First-principles data

Compound & Symmetry & System & experimental value & Functional & Remark & Result \\
\hline
Al$_6$BAs$_7$ & R3m, No. 160 & Be substituting for B (BeB), on 1 of 4 sublattice sites & - & r²SCAN & - & unit cell dimension a 3.946 Å; length of lattice vector c 67.88 Å; average distance from the dopant site to its nearest neighbor 2.189 Å; ΔV$_{atom}$/V$_{atom}$ 0.610 % \\
Sc$_5$Hf$_3$N$_8$ & R-3m, No. 166 & P substituting for N (PN) (next to 3 Hf and 3 Sc), on 1 of 16 sublattice sites & - & r²SCAN & - & unit cell dimension a 6.448 Å; length of lattice vector c 15.79 Å; mean dopant-site bond length (CN = 6) 2.397 Å; ΔV$_{atom}$/V$_{atom}$ 3.623 % \\
two-layer pseudowollastonite (CaSiO$_3$) & C2/c, No. 15 & Cr substituting for Si (CrSi) (site 2 of 2), on 1 of 6 sublattice sites & - & HSE06 & - & unit cell dimension a 11.94 Å; unit-cell edge length b 6.938 Å; length of lattice vector c 10.54 Å; mean dopant-site bond length (CN = 4) 1.751 Å; ΔV$_{atom}$/V$_{atom}$ 1.768 % \\
CaRu$_4$Sn$_6$ & I-42m, No. 121 & Ga substituting for Sn (GaSn) (site 1 of 2), on 1 of 18 sublattice sites & - & r²SCAN & - & unit cell dimension a 6.853 Å; length of lattice vector c 9.857 Å; mean dopant-site bond length (CN = 4) 2.636 Å; ΔV$_{atom}$/V$_{atom}$ -0.849 % \\
Mn$_2$CoAl$_3$ & P4/mmm, No. 123 & - & - & r²SCAN & - & unit cell dimension a 2.776 Å; length of lattice vector c 9.927 Å \\
Cs3NaTe4 & Immm & - & - & r²SCAN & - & unit cell dimension a 5.849 Å; unit-cell edge length b 6.623 Å; length of lattice vector c 20.61 Å; mass per unit volume 3.877 g/cc; mean nearest-neighbour (NN) spacing 3.266 Å; minimum distance between any two atoms 2.784 Å \\
CdIn$_2$O$_4$ & I4$_1$/amd, No. 141 & Se substituting for Cd (SeCd), on 1 of 4 sublattice sites & - & r²SCAN & - & unit cell dimension a 6.559 Å; length of lattice vector c 9.190 Å; mean dopant-site bond length (CN = 4) 2.320 Å; ΔV$_{atom}$/V$_{atom}$ 1.480 % \\
BaPtAs$_2$O$_8$ & P-3, No. 147 & Sb substituting for As (SbAs), on 1 of 6 sublattice sites & - & r²SCAN & - & unit cell dimension a 4.999 Å; length of lattice vector c 7.966 Å; mean dopant-site bond length (CN = 4) 1.893 Å; ΔV$_{atom}$/V$_{atom}$ 2.169 % \\
RhIn5 & Pmma & Sn substituting for In (site 1 of 4), 1 in 20 & - & r²SCAN & - & unit cell dimension a 8.849 Å; unit-cell edge length b 4.189 Å; length of lattice vector c 7.359 Å; mean dopant-site bond length (CN = 2) 2.617 Å; ΔV$_{atom}$/V$_{atom}$ 0.241 % \\
MgPb2S2Se & I4/mmm & As substituting for Se, 1 in 5 & - & r²SCAN & - & unit cell dimension a 4.129 Å; length of lattice vector c 17.44 Å; mean dopant-site bond length (CN = 6) 2.817 Å; ΔV$_{atom}$/V$_{atom}$ -0.594 % \\
ordered In$_{0.4}$Al$_{0.6}$P & I-4m2, No. 119 & Sn substituting for P (SnP) (next to 4 In), on 1 of 25 sublattice sites & - & r²SCAN & - & unit cell dimension a 3.994 Å; length of lattice vector c 28.58 Å; mean dopant-site bond length (CN = 4) 2.711 Å; ΔV$_{atom}$/V$_{atom}$ 1.345 % \\
MgCrO$_3$ & R-3, No. 148 & - & - & r²SCAN & - & unit cell dimension a 4.976 Å; length of lattice vector c 13.67 Å \\
Au$_2$Sn$_3$ & R-3c, No. 167 & Ag substituting for Au (AgAu), on 1 of 12 sublattice sites & - & r²SCAN & - & unit cell dimension a 7.296 Å; length of lattice vector c 16.27 Å; mean dopant-site bond length (CN = 7) 2.820 Å; ΔV$_{atom}$/V$_{atom}$ 0.088 % \\
Sc4Pt2PdCu & R-3m & Ag substituting for Pt, 1 in 8 & - & r²SCAN & - & unit cell dimension a 4.639 Å; length of lattice vector c 22.74 Å; mean dopant-site bond length (CN = 8) 2.892 Å; ΔV$_{atom}$/V$_{atom}$ 0.760 % \\
CaAsP2 & P-1 & - & - & r²SCAN & - & unit cell dimension a 5.667 Å; unit-cell edge length b 5.749 Å; length of lattice vector c 5.797 Å; mass per unit volume 3.448 g/cc; mean nearest-neighbour (NN) spacing 2.412 Å; minimum distance between any two atoms 2.186 Å \\
Bi$_3$SbO$_7$ & P-1, No. 2 & - & a = 6.604, b = 7.015, c = 7.605 Å (295 K, synchrotron and neutron powder diffraction, on the paper's own axes) & HSE06 & - & unit cell dimension a 6.658 Å; unit-cell edge length b 7.084 Å; length of lattice vector c 7.600 Å \\
Ga2Al4P3As3 & P3m1 & Be substituting for Al (site 4 of 4), 1 in 16 & - & r²SCAN & - & unit cell dimension a 3.911 Å; length of lattice vector c 19.39 Å; mean dopant-site bond length (CN = 4) 2.258 Å; ΔV$_{atom}$/V$_{atom}$ -1.095 % \\
Cs3H2F & Immm & - & - & HSE06 & - & unit cell dimension a 4.420 Å; unit-cell edge length b 6.271 Å; length of lattice vector c 13.32 Å; mass per unit volume 3.774 g/cc; mean nearest-neighbour (NN) spacing 3.097 Å; minimum distance between any two atoms 3.057 Å \\
NbW2Mo2S10 & Cm & - & - & r2SCAN+D3(BJ) & - & unit cell dimension a 26.99 Å; unit-cell edge length b 3.211 Å; length of lattice vector c 6.330 Å; mass per unit volume 5.973 g/cc; mean nearest-neighbour (NN) spacing 2.404 Å; lattice angle β of the conventional cell 99.55 deg \\
ilmenite-type LiNbO$_3$ & - & Ge substituting for Li (GeLi), on 1 of 8 sublattice sites & - & r²SCAN & - & unit cell dimension a 5.249 Å; length of lattice vector c 14.42 Å; mean dopant-site bond length (CN = 6) 2.248 Å; ΔV$_{atom}$/V$_{atom}$ 2.895 % \\
SrFe2In3 & Cmcm & Ga substituting for In (8-fold site), 1 in 12 & - & r²SCAN & not the ground state & unit cell dimension a 10.97 Å; unit-cell edge length b 9.021 Å; length of lattice vector c 5.442 Å; mean dopant-site bond length (CN = 8) 2.745 Å; ΔV$_{atom}$/V$_{atom}$ -1.595 % \\
2H-MoSe2 & P63/mmc & Au substituting for Mo, 12.5% Au & - & r2SCAN+D3(BJ) & - & unit cell dimension a 3.323 Å; length of lattice vector c 13.03 Å; mean dopant-site bond length (CN = 6) 2.662 Å; ΔV$_{atom}$/V$_{atom}$ 1.904 % \\
Sr2MnAsO6 & I4/m & N substituting for O (site 1 of 2), 1 in 24 & - & PBEsol & - & unit cell dimension a 5.401 Å; length of lattice vector c 7.634 Å; mean dopant-site bond length (CN = 2) 1.823 Å; ΔV$_{atom}$/V$_{atom}$ -0.757 % \\
HfRhNi4 & F-43m & Au substituting for Rh, 1 in 4 & - & PBEsol & - & unit cell dimension a 6.668 Å; mean dopant-site bond length (CN = 16) 2.817 Å; ΔV$_{atom}$/V$_{atom}$ 0.901 % \\